{"formula": "zinc-blende GeSi", "sg": "F-43m", "case": "interstitial B, ordered model, charge +1, no free-carrier scattering, 1e20 defects/cm³", "xc": "r²SCAN + T-matrix and Boltzmann transport", "remark": "this method missed its lab check on dopants that give free carriers; the real, disordered material conducts heat much less well", "lattice thermal conductivity κ_L at 200 K [W m-1 K-1]": 120, "lattice thermal conductivity κ_L at 400 K [W m-1 K-1]": 61.8, "lattice thermal conductivity κ_L at 600 K [W m-1 K-1]": 42.8}
{"formula": "zinc-blende gallium(III) phosphide", "case": "Sn_Ga, +1 charge state, 1 × 10²⁰ defects per cm³, excluding phonon scattering by free carriers", "xc": "PBEsol (partly with r²SCAN force constants) + T-matrix and Boltzmann transport", "remark": "the same calculation in r2SCAN missed its lab check on dopants that give free carriers; the defect's scattering is probably a little low", "lattice thermal conductivity κ_L at 200 K [W m-1 K-1]": 80.5, "lattice thermal conductivity κ_L at 400 K [W m-1 K-1]": 41.3, "lattice thermal conductivity κ_L at 600 K [W m-1 K-1]": 27.6}
{"formula": "elemental silicon-I", "case": "Auᵢ, +1 charge state, 1 × 10²⁰ defects per cm³, excluding phonon scattering by free carriers", "xc": "HSE06 (partly with r²SCAN force constants) + T-matrix and Boltzmann transport", "remark": "the same calculation in r2SCAN missed its lab check on dopants that give free carriers; from a small supercell, whose images affect the defect strongly; rough, as an atom is too loosely held to be harmonic", "lattice thermal conductivity κ_L at 200 K [W m-1 K-1]": 60.3, "lattice thermal conductivity κ_L at 400 K [W m-1 K-1]": 42.1, "lattice thermal conductivity κ_L at 600 K [W m-1 K-1]": 32.9}
{"formula": "4H-carborundum", "case": "Cl_C, 4H, hexagonal carbon site, +3 charge state, defect density 1e20 cm⁻³, electron-phonon scattering neglected, isotropic average", "xc": "HSE06 (partly with r²SCAN force constants) + T-matrix and Boltzmann transport", "remark": "the same calculation in r2SCAN missed its lab check on dopants that give free carriers; the defect's scattering is probably a little low; from a small supercell, whose images affect the defect strongly", "lattice thermal conductivity κ_L at 200 K [W m-1 K-1]": 429, "lattice thermal conductivity κ_L at 400 K [W m-1 K-1]": 169, "lattice thermal conductivity κ_L at 600 K [W m-1 K-1]": 112}
{"formula": "β-Si3N4", "sg": "P63/m", "case": "Mg on Si's site, charge -2, no free-carrier scattering, 1e20 defects/cm³, averaged over directions", "xc": "r²SCAN + T-matrix and Boltzmann transport", "remark": "this method missed its lab check on dopants that give free carriers; the defect's scattering is probably a little low; this method makes the pure crystal's conductivity far too high", "lattice thermal conductivity κ_L at 200 K [W m-1 K-1]": 161, "lattice thermal conductivity κ_L at 400 K [W m-1 K-1]": 81.9, "lattice thermal conductivity κ_L at 600 K [W m-1 K-1]": 56.5}
{"formula": "IGZO", "sg": "#160", "case": "Fe_Zn, ordered cell, q = +1, 5 unpaired spins, no phonon-electron scattering, n_def = 1e20 cm⁻³, isotropic average", "xc": "PBEsol (partly with r²SCAN force constants) + T-matrix and Boltzmann transport", "remark": "the same calculation in r2SCAN missed its lab check on dopants that give free carriers; the defect's scattering is probably a little low; leaves out scattering by the defect's spin or reorientation; the real, disordered material conducts heat much less well", "lattice thermal conductivity κ_L at 200 K [W m-1 K-1]": 38.3, "lattice thermal conductivity κ_L at 400 K [W m-1 K-1]": 15.7, "lattice thermal conductivity κ_L at 600 K [W m-1 K-1]": 9.81}
{"formula": "zinc-blende aluminium arsenide", "sg": "#216", "case": "Se_As, +1 charge state, 1 × 10²⁰ defects per cm³, excluding phonon scattering by free carriers", "xc": "PBEsol (partly with r²SCAN force constants) + T-matrix and Boltzmann transport", "remark": "the same calculation in r2SCAN missed its lab check on dopants that give free carriers; the defect's scattering is probably a little low; the change in the bonds probably reaches beyond the atoms calculated", "lattice thermal conductivity κ_L at 200 K [W m-1 K-1]": 106, "lattice thermal conductivity κ_L at 400 K [W m-1 K-1]": 45.4, "lattice thermal conductivity κ_L at 600 K [W m-1 K-1]": 27.2}
{"formula": "alpha-germanium", "case": "W_Ge, neutral defect with 2 unpaired electrons, concentration 1 × 10²⁰ cm⁻³", "xc": "HSE06 (partly with r²SCAN force constants) + T-matrix and Boltzmann transport", "remark": "the same calculation in r2SCAN missed its lab check; leaves out scattering by the defect's spin or reorientation; from a small supercell, whose images affect the defect strongly", "lattice thermal conductivity κ_L at 200 K [W m-1 K-1]": 52.9, "lattice thermal conductivity κ_L at 400 K [W m-1 K-1]": 30.2, "lattice thermal conductivity κ_L at 600 K [W m-1 K-1]": 21.4}
{"formula": "c-boron monoarsenide", "case": "Ge_B, +1 charge state, 1 × 10²⁰ defects per cm³, excluding phonon scattering by free carriers", "xc": "HSE06 (partly with r²SCAN force constants) + T-matrix and Boltzmann transport", "remark": "the same calculation in r2SCAN missed its lab check on dopants that give free carriers; from a small supercell, whose images affect the defect strongly", "lattice thermal conductivity κ_L at 200 K [W m-1 K-1]": 268, "lattice thermal conductivity κ_L at 400 K [W m-1 K-1]": 171, "lattice thermal conductivity κ_L at 600 K [W m-1 K-1]": 133}
{"formula": "ZB gallium(III) arsenide", "case": "Se_As, +1 charge state, 1 × 10²⁰ defects per cm³, excluding phonon scattering by free carriers", "xc": "HSE06 (partly with r²SCAN force constants) + T-matrix and Boltzmann transport", "remark": "the same calculation in r2SCAN missed its lab check on dopants that give free carriers; the defect's scattering is probably a little low", "lattice thermal conductivity κ_L at 200 K [W m-1 K-1]": 63.6, "lattice thermal conductivity κ_L at 400 K [W m-1 K-1]": 30.3, "lattice thermal conductivity κ_L at 600 K [W m-1 K-1]": 19.4}
{"formula": "α-aluminium oxide", "sg": "#167", "case": "C_Al, neutral, off-center C, 1 unpaired electron, defect concentration 1×10²⁰ cm⁻³, directionally averaged", "xc": "HSE06 (partly with r²SCAN force constants) + T-matrix and Boltzmann transport", "remark": "the same calculation in r2SCAN missed its lab check; leaves out scattering by the defect's spin or reorientation", "lattice thermal conductivity κ_L at 200 K [W m-1 K-1]": 55.0, "lattice thermal conductivity κ_L at 400 K [W m-1 K-1]": 22.6, "lattice thermal conductivity κ_L at 600 K [W m-1 K-1]": 15.0}
{"formula": "bixbyite indium sesquioxide", "sg": "#206", "case": "K_In, indium site of S₆ point symmetry, charge q = -2, scattering from mobile carriers omitted, [defect] = 1 × 10²⁶ m⁻³", "xc": "PBEsol (partly with r²SCAN force constants) + T-matrix and Boltzmann transport", "remark": "the same calculation in r2SCAN missed its lab check on dopants that give free carriers; the defect's scattering is probably a little low; rough, as an atom is too loosely held to be harmonic", "lattice thermal conductivity κ_L at 200 K [W m-1 K-1]": 18.1, "lattice thermal conductivity κ_L at 400 K [W m-1 K-1]": 8.40, "lattice thermal conductivity κ_L at 600 K [W m-1 K-1]": 5.73}
{"formula": "w-aluminium nitride", "case": "Br_N, charge state +2, free-carrier scattering neglected, defect concentration 1 × 10²⁰ cm⁻³, directionally averaged", "xc": "HSE06 (partly with r²SCAN force constants) + T-matrix and Boltzmann transport", "remark": "the same calculation in r2SCAN missed its lab check on dopants that give free carriers; the defect's scattering is probably a little low", "lattice thermal conductivity κ_L at 200 K [W m-1 K-1]": 178, "lattice thermal conductivity κ_L at 400 K [W m-1 K-1]": 99.2, "lattice thermal conductivity κ_L at 600 K [W m-1 K-1]": 72.3}
{"formula": "zinc-blende boron monophosphide", "sg": "#216", "case": "Crᵢ, charge q = 0, n_def = 1×10²⁰ cm⁻³", "xc": "r²SCAN + T-matrix and Boltzmann transport", "remark": "this method missed its lab check", "lattice thermal conductivity κ_L at 200 K [W m-1 K-1]": 283, "lattice thermal conductivity κ_L at 400 K [W m-1 K-1]": 133, "lattice thermal conductivity κ_L at 600 K [W m-1 K-1]": 96.3}
{"formula": "MgO", "sg": "Fm-3m", "case": "N on O's site, charge +1, 2 unpaired electrons, no free-carrier scattering, 1e20 defects/cm³", "xc": "PBEsol (partly with r²SCAN force constants) + T-matrix and Boltzmann transport", "remark": "the same calculation in r2SCAN missed its lab check on dopants that give free carriers; the defect's scattering is probably a little low; leaves out scattering by the defect's spin or reorientation; sensitive to a small gap between the defect's levels", "lattice thermal conductivity κ_L at 200 K [W m-1 K-1]": 48.2, "lattice thermal conductivity κ_L at 400 K [W m-1 K-1]": 28.7, "lattice thermal conductivity κ_L at 600 K [W m-1 K-1]": 19.5}
{"formula": "wurtzite ZnO", "sg": "P63mc", "case": "Hf on Zn's site, charge +2, no free-carrier scattering, 1e20 defects/cm³, averaged over directions", "xc": "HSE06 (partly with r²SCAN force constants) + T-matrix and Boltzmann transport", "remark": "the same calculation in r2SCAN missed its lab check on dopants that give free carriers; the defect's scattering is probably a little low; the change in the bonds probably reaches beyond the atoms calculated", "lattice thermal conductivity κ_L at 200 K [W m-1 K-1]": 38.5, "lattice thermal conductivity κ_L at 400 K [W m-1 K-1]": 21.8, "lattice thermal conductivity κ_L at 600 K [W m-1 K-1]": 15.1}
{"formula": "c-boron nitride", "case": "N vacancy, +1 charge state, 1 × 10²⁰ defects per cm³, excluding phonon scattering by free carriers", "xc": "HSE06 (partly with r²SCAN force constants) + T-matrix and Boltzmann transport", "remark": "the same calculation in r2SCAN missed its lab check on dopants that give free carriers; the defect's scattering is probably a little low; from a small supercell, whose images affect the defect strongly; a lower structure may have been missed; this charge state may not be the stable one", "lattice thermal conductivity κ_L at 200 K [W m-1 K-1]": 848, "lattice thermal conductivity κ_L at 400 K [W m-1 K-1]": 338, "lattice thermal conductivity κ_L at 600 K [W m-1 K-1]": 271}
{"formula": "zinc-blende indium(III) arsenide", "sg": "#216", "case": "Fe_In, neutral defect with 5 unpaired electrons, concentration 1 × 10²⁰ cm⁻³", "xc": "HSE06 (partly with r²SCAN force constants) + T-matrix and Boltzmann transport", "remark": "the same calculation in r2SCAN missed its lab check; leaves out scattering by the defect's spin or reorientation", "lattice thermal conductivity κ_L at 200 K [W m-1 K-1]": 30.5, "lattice thermal conductivity κ_L at 400 K [W m-1 K-1]": 15.6, "lattice thermal conductivity κ_L at 600 K [W m-1 K-1]": 10.0}
{"formula": "rutile GeO2", "sg": "P42/mnm", "case": "averaged over directions", "xc": "PBEsol (partly with r²SCAN force constants) + Boltzmann transport (3- and 4-phonon and isotope scattering)", "remark": "not checked against measurements", "lattice thermal conductivity κ_L at 200 K [W m-1 K-1]": 79.3, "lattice thermal conductivity κ_L at 300 K [W m-1 K-1]": 44.9, "lattice thermal conductivity κ_L at 400 K [W m-1 K-1]": 31.3, "lattice thermal conductivity κ_L at 600 K [W m-1 K-1]": 19.5, "experiment": "GeO2 (P42/mnm): thermal conductivity = 52.9 W/(m K) (film, 1100 nm, along c, 300 K, time-domain thermoreflectance)"}
{"formula": "corundum-type gallia", "case": "Si_Ga, charge state +1, free-carrier scattering neglected, defect concentration 1 × 10²⁰ cm⁻³, directionally averaged", "xc": "HSE06 (partly with r²SCAN force constants) + T-matrix and Boltzmann transport", "remark": "the same calculation in r2SCAN missed its lab check on dopants that give free carriers; the defect's scattering is probably a little low", "lattice thermal conductivity κ_L at 200 K [W m-1 K-1]": 22.6, "lattice thermal conductivity κ_L at 400 K [W m-1 K-1]": 10.1, "lattice thermal conductivity κ_L at 600 K [W m-1 K-1]": 6.72}
{"formula": "wurtzite BeO", "sg": "P63mc", "case": "Hf on Be's site, charge +2, no free-carrier scattering, 1e20 defects/cm³, averaged over directions", "xc": "HSE06 (partly with r²SCAN force constants) + T-matrix and Boltzmann transport", "remark": "the same calculation in r2SCAN missed its lab check on dopants that give free carriers; the defect's scattering is probably a little low; rough, as a distortion around the defect is nearly unstable", "lattice thermal conductivity κ_L at 200 K [W m-1 K-1]": 132, "lattice thermal conductivity κ_L at 400 K [W m-1 K-1]": 113, "lattice thermal conductivity κ_L at 600 K [W m-1 K-1]": 87.7}
{"formula": "zinc-blende InP", "sg": "F-43m", "case": "F on P's site, charge +2, F relaxed off the site, no free-carrier scattering, 1e20 defects/cm³", "xc": "PBEsol (partly with r²SCAN force constants) + T-matrix and Boltzmann transport", "remark": "the same calculation in r2SCAN missed its lab check on dopants that give free carriers; the defect's scattering is probably a little low; rough, as an atom is too loosely held to be harmonic", "lattice thermal conductivity κ_L at 200 K [W m-1 K-1]": 14.7, "lattice thermal conductivity κ_L at 400 K [W m-1 K-1]": 9.30, "lattice thermal conductivity κ_L at 600 K [W m-1 K-1]": 6.84}
{"formula": "cubic zinc(II) selenide", "case": "Sn_Zn, +2 charge state, 1 × 10²⁰ defects per cm³, excluding phonon scattering by free carriers", "xc": "PBEsol (partly with r²SCAN force constants) + T-matrix and Boltzmann transport", "remark": "the same calculation in r2SCAN missed its lab check on dopants that give free carriers; the defect's scattering is probably a little low; the change in the bonds probably reaches beyond the atoms calculated", "lattice thermal conductivity κ_L at 200 K [W m-1 K-1]": 22.0, "lattice thermal conductivity κ_L at 400 K [W m-1 K-1]": 11.0, "lattice thermal conductivity κ_L at 600 K [W m-1 K-1]": 7.04}
{"formula": "gallium(III) antimonide-I", "case": "Ge_Ga, +1 charge state, 1 × 10²⁰ defects per cm³, excluding phonon scattering by free carriers", "xc": "HSE06 (partly with r²SCAN force constants) + T-matrix and Boltzmann transport", "remark": "the same calculation in r2SCAN missed its lab check on dopants that give free carriers; the defect's scattering is probably a little low; the change in the bonds probably reaches beyond the atoms calculated", "lattice thermal conductivity κ_L at 200 K [W m-1 K-1]": 61.2, "lattice thermal conductivity κ_L at 400 K [W m-1 K-1]": 27.9, "lattice thermal conductivity κ_L at 600 K [W m-1 K-1]": 17.3}